Calculated properties

Q: What does r²SCAN give for Ca3Au2Al9 intermetallic (Immm, #71)?
A: The volume is 19.9 Å³/atom.

Q: What does r²SCAN give for Pd2Pt2Sn intermetallic (C2/m, #12)?
A: The volume is 15.9 Å³/atom.

Q: What does r2SCAN+rVV10 give for KLiTlBi intermetallic (R3m, #160)?
A: The volume is 32.7 Å³/atom.

Task: estimate the r2SCAN+rVV10 result for RbZr2Se6 (rubidium zirconium selenide) (Immm, #71).
Answer: volume 25.6 Å³/atom

Task: estimate the r²SCAN result for SiO2 (Ia-3d, #230).
Answer: volume 14.4 Å³/atom
Experiment gives SiO2 (P3121) a volume of 12.62 Å³/atom (diffraction).

Task: estimate the r²SCAN result for Na3LiZn2H8 (sodium lithium zinc hydride) (P-3m1, #164).
Answer: volume 11.3 Å³/atom

Q: What does r2SCAN+rVV10 give for FrP5 (francium phosphide) (Pmc21, #26)?
A: The volume is 27.4 Å³/atom.

Q: What does r2SCAN+rVV10 give for Y4MgSe7 (Cm)?
A: The volume is 24.9 Å³/atom.

Q: What does r2SCAN+rVV10 give for La2GeS (R-3m)?
A: The volume is 28.2 Å³/atom.

Task: estimate the r2SCAN+U result for Sr2PdPuO6 (R-3).
Answer: volume 13.9 Å³/atom

Q: What does r²SCAN give for Co3S4 (Fd-3m)?
A: The volume is 15.1 Å³/atom.
Experiment gives Co3S4 (Fd-3m) a volume of 14.84 Å³/atom (diffraction).

Task: estimate the r²SCAN result for Nb3VMo8 (Immm).
Answer: volume 16.0 Å³/atom

Task: estimate the r²SCAN result for La2Ru intermetallic (P42/mnm, #136).
Answer: volume 32.1 Å³/atom

Task: estimate the r²SCAN result for BaAgCrSe3 (barium silver chromium selenide) (P21/m, #11).
Answer: volume 24.2 Å³/atom

Q: What does r²SCAN give for Ni3Sb (Pmmn)?
A: The volume is 12.5 Å³/atom.
In the lab, Ni3Sb (Pmmn) shows a volume of 13.02 Å³/atom (diffraction).

Task: estimate the r²SCAN result for Cs3CeF7 (cesium cerium fluoride) (Cm, #8).
Answer: volume 24.3 Å³/atom